At the PW91 level, TaCrN2 (space group P-3m1) shows an electronic density of states near the Fermi level (within about 0.2 eV) of 0.622 states/eV per atom, an average electron speed at the Fermi level of 2.854 10⁵ m/s, an electron spin polarization in an energy window around EF of 8.52 % and a highest spin magnetic moment among all atomic sites of 1.562 μ_B.

According to DFT-PBE, CrMoN₂ (space group P3̄m1) (remark: doubtful) has an electronic density of states near the Fermi level (within about 0.2 eV) of 0.681 states/eV per atom and an average electron speed at the Fermi level of 4.368 10⁵ m/s.

At the DFT-PBE level, Fe₇Co (space group P2/m) (+0.8% biaxial strain in the (100) plane) shows an electronic density of states near the Fermi level (within about 0.2 eV) of 0.767 states/eV per atom, an electron spin polarization in an energy window around EF of 26.84 %, a highest spin magnetic moment among all atomic sites of 2.471 μ_B, an E_strained − E_unstrained of 1.231 meV/atom and a half-trace of the in-plane stress tensor (compression negative) of 2.720 GPa.

Measurements on FeVO4 (P-1) find an ordered moment of 4.51 μB (for Fe, the largest of three sites, along the ellipse's major axis, at 2 K, by neutron diffraction). At the DFT (LDA) level, FeVO₄ (space group Cmmm) shows an electronic density of states near the Fermi level (within about 0.2 eV) of 0.745 states/eV per atom, an electron spin polarization in an energy window around EF of -57.37 % and a highest spin magnetic moment among all atomic sites of 1.237 μ_B.

According to rev-vdW-DF2, GaInNSb (space group R3m) has an electronic density of states near the Fermi level (within about 0.2 eV) of 0.210 states/eV per atom.

According to DFT-r2SCAN, HgAg₃ (space group Pm3̄m) has an electronic density of states near the Fermi level (within about 0.2 eV) of 0.238 states/eV per atom and an average electron speed at the Fermi level of 14.12 10⁵ m/s.

At the rev-vdW-DF2 level, CuPbAl₂S₅ (space group P3m1) shows an electronic density of states near the Fermi level (within about 0.2 eV) of 0.490 states/eV per atom.

At the DFT-PBE level, MnFe₆Ni (space group P4/mmm) shows an electronic density of states near the Fermi level (within about 0.2 eV) of 1.156 states/eV per atom, an electron spin polarization in an energy window around EF of -1.15 % and a highest spin magnetic moment among all atomic sites of 2.452 μ_B.

According to DFT-PBEsol, Hf4NbC5 (space group I4/mmm) has an electronic density of states near the Fermi level (within about 0.2 eV) of 0.210 states/eV per atom.

According to WC, TiNbMoSi6 (space group P2) (+2.4% biaxial strain in the (001) plane) has an electronic density of states near the Fermi level (within about 0.2 eV) of 0.341 states/eV per atom, an E_strained − E_unstrained of 21.01 meV/atom and a half-trace of the in-plane stress tensor (compression negative) of 9.627 GPa.

At the DFT (LDA) level, TaTiRu₂Co₂ (space group Imm2) (-3% biaxial strain in the (010) plane) shows an electronic density of states near the Fermi level (within about 0.2 eV) of 1.214 states/eV per atom.

According to DFT (LDA), CoNiGeSi (space group Pm) has an electronic density of states near the Fermi level (within about 0.2 eV) of 0.379 states/eV per atom.

According to DFT-r2SCAN, Al₃B₂As₃Bi₂ (space group R3m) (at 4 GPa) has an electronic density of states near the Fermi level (within about 0.2 eV) of 0.089 states/eV per atom.

At the DFT-PBEsol level, ZnGePAs (space group P3m1) shows an electronic density of states near the Fermi level (within about 0.2 eV) of 0.111 states/eV per atom.

At the rev-vdW-DF2 level, FeB-type HfSi (space group Pnma) shows an electronic density of states near the Fermi level (within about 0.2 eV) of 0.230 states/eV per atom.

According to DFT-r2SCAN, AuIn₄ (space group Ccce) (+3% shear strain between [001] and [010]) has an electronic density of states near the Fermi level (within about 0.2 eV) of 0.375 states/eV per atom, an E_strained − E_unstrained of 0.255 meV/atom and a tangential stress of 0.223 GPa.